- N2 Sc1 Y1 in P4/mmm: r2SCAN meta-GGA formation energy from the elements -1.99 eV per atom
- N8 Si6 Sr1 in Imm2, +3% [001]/[100] shear strain: DFT (PBEsol) (remark: doubtful: the result may have an error that comes from the set-up or the analysis) effective mass of electrons 1.59 m_0
- Rh3Co7 in P3m1, -1% biaxial strain in the (0001) plane: DFT (PBEsol) relative change in the (0001) interplanar spacing 0.613 %
- As1 Br1 Zn2 in R3m, +0.75% [0001]/[1$\bar{1}$00] shear strain: DFT-LDA (remark: without LO-TO splitting) top zone-centre optical mode 269 cm^-1
- Ni1 Rh5 in P$\bar{6}$m2: PET-OMat-S (machine-learned potential) volume 13.7 A^3/atom
- Ge2 O8 Si1 Zr1 in Immm: DFT (PBE) calculated E$_{gap}$ 2.03 eV
- Mg1 O6 Si2 Zn1 in Cm, (100)-plane biaxial strain: +1.5%: DFT (PBEsol) volume 10.3 A^3/atom
- As4 Ga2 In3 P1 in R3m: DFT (PBEsol) volume 25.4 A^3/atom
- zirconium tetrachloride (ZrCl$_{4}$) in P2/c, ε = -4.5% along [010], all other strain components zero: PBE+D3(BJ) ⟨d$_{NN}$⟩ 2.394 Å, d$_{min}$(Zr–first shell) 2.323 Å, maximum first-shell bond length around zirconium 2.660 Å
- Li3BiO4 in Pmn21: RPBE effective mass of electrons 0.61 m_0
- Si1 Sn1 Ta1 in P3$_{2}$12: DFT (PBEsol) volume 17.3 A^3/atom
- α-cadmium sulfate: DFT (PBE) (remark: doubtful: it includes the strain energy of another functional's geometry) formation energy from the elements -1.29 eV per atom; vs experiment: formation enthalpy -926.17 kJ/mol (298 K)
- TiSiAs2O in Cm: DFT (PBEsol) formation energy from the elements -0.93 eV per atom
- PbCl2, sheet, -0.5% uniaxial strain along a shortest lattice vector: DFT (PBE) calculated smallest direct gap 3.601 eV
- Au2 Ca3 Hg2 Sr3 in Amm2, (001)-plane biaxial strain: -1%: DFT (PBEsol) maximum first-shell bond length around strontium 3.854 Å, relative change in the (001) interplanar spacing 1.024 %
- marcasite-type ruthenium diantimonide: DFT (PBE) calculated E$_{gap}$ 0.00 eV; vs experiment: band gap 0.29 eV (marcasite, single crystal, electrical resistivity)